Computed values

AlSb in F-43m, neutral Sb vacancy, 32-atom cell by r2SCAN+D4 → net spin moment of the cell 1 μB, largest spin moment on one atom 0.052 μB
chalcopyrite ZnSnP2 in I-42d, (110) surface, 8.0 Å film by PBE0@PBE → ionization energy 5.95 eV; vs experiment: ZnSnP2 (I-42d): ionisation energy = 5.2 eV